Calculated properties

Compound & Space group & Case & Method & Remark & Result & observed \\
\hline
gamma-magnesium orthogermanate & - & - & MS2 & - & computed min. direct gap 3.449 eV & Mg2GeO4 (spinel, Fd-3m): optical gap 5.1 eV (film, spectroscopic ellipsometry) \\
ScAl3O6 & R3 & - & MACE-MPA-0+D3(BJ) (machine-learned potential) & - & E_f -3.34 eV/atom & - \\
monoclinic potassium vanadium niobium oxide K₂VNbO₆ & Pm & - & PBEsol & - & volume 13.8 Å³/atom & - \\
boron nitride (BN) & - & two-dimensional crystal, +3% in-plane biaxial strain & PBE & - & electron affinity (EA) 1.50 eV & - \\
HfCrN2 & P3m1 & - & PBE & not the ground state & electronic density of states near the Fermi level (within about 0.2 eV) 0.507 states/eV per atom; average electron speed at the Fermi level 3.898 10⁵ m/s; spin polarization around the Fermi energy 1.84 %; largest single-site spin moment (m_max) 2.462 Bohr magnetons & - \\
high quartz (silica) & - & -0.5% uniaxial deformation along [0001] & WC & - & computed band-gap energy 5.69 eV & unstrained SiO2 (phase not stated): band gap 9.0 eV (300 K) \\
B11 AuTi & P4/nmm & - & SevenNet-l3i5 (machine-learned potential) & - & lowest zone-center optical phonon frequency (negative if imaginary) 72.80 cm⁻¹ & - \\
Y2InGaN4 & R3m & - & PET-OMat-S+D3(BJ) (machine-learned potential) & - & volume 12.8 Å³/atom & - \\
rhombohedral samarium iron gallium carbide Sm₂Fe₁₅Ga₂C₃ & R-3m & - & PBE & - & volume 12.6 Å³/atom & - \\
orthorhombic bismuth nickelate & Pnma & - & LDA & - & volume 10.7 Å³/atom & - \\
orthorhombic platinum nickel silicide Pt₂NiSi₆ & Immm & - & optB88-vdW & - & electronic density of states near the Fermi level (within about 0.2 eV) 0.293 states/eV per atom & - \\
monoclinic silver palladium nickel silicide AgPdNi₂Si₄ & Pm & - & PBEsol & - & volume 13.7 Å³/atom & - \\
La4C2N5 & C2/m & - & r2SCAN+D4 & - & electronic density of states near the Fermi level (within about 0.4 eV) 0.227 states/eV per atom & - \\
Y2Re4SiGeC2 & Amm2 & +2.4% biaxial strain in the (001) plane, other dimensions held & PBE & - & electronic density of states near the Fermi level (within about 0.2 eV) 0.544 states/eV per atom; total energy per atom referenced to zero strain 22.07 meV atom⁻¹; half-trace of the in-plane stress tensor (compression negative) 9.216 GPa & - \\
GaAlN2 & R3m & - & LDA & - & incompressibility 160 GPa & - \\
tetragonal lead strontium hafnium oxide PbSrHf₂O₆ & P4/mmm & 3 GPa & PBE & - & length of lattice vector a 4.120 Å; c-axis length 8.245 Å; density 8.872 g/cc; mean nearest-neighbor separation 2.226 Å; average Pb-site bond length (12 nearest neighbors) 2.937 Å & - \\
scheelite-type YVO4 & I41/a & - & PET-MAD-S 1.6 (machine-learned potential) & - & volume 11.8 Å³/atom & YVO4 (I41/amd): volume 13.28 Å³/atom (diffraction) \\
rhombohedral TaNbFe₄In₂ intermetallic & R-3m & biaxially strained by +2.4% in the (0001) plane, cell otherwise fixed & PBE+SOC & doubtful & electronic density of states near the Fermi level (within about 0.2 eV) 0.231 states/eV per atom & - \\
rhombohedral indium gallium phosphide In₂Ga₃P₅ & R3m & - & GFN1-xTB (tight binding) & - & volume 23.7 Å³/atom & - \\
tetragonal AgCuSn intermetallic & I4/mmm & - & PBEsol & - & lowest zone-center optical phonon frequency (negative if imaginary) 68.35 cm⁻¹ & - \\
rutile niobium dioxide & - & - & r2SCAN & - & length of lattice vector a 4.943 Å; c-axis length 2.891 Å; density 5.873 g/cc; mean nearest-neighbor separation 2.005 Å & a = 4.82, c = 2.98 Å (C4 (rutile type)), density 5.9 g/cm³ (rutile type) \\
trigonal GeSi₄C₄Sn & P3m1 & 6 GPa & rev-vdW-DF2 & - & volume 12.7 Å³/atom & - \\
cubic chromium (Cr) & Im-3m & - & ADP (force field) & - & volume 11.9 Å³/atom & volume 11.99 Å³/atom (diffraction) \\
tetragonal sodium titanium tungsten oxide Na₂TiWO₆ & P4/mmm & - & WC & - & volume 11.6 Å³/atom & - \\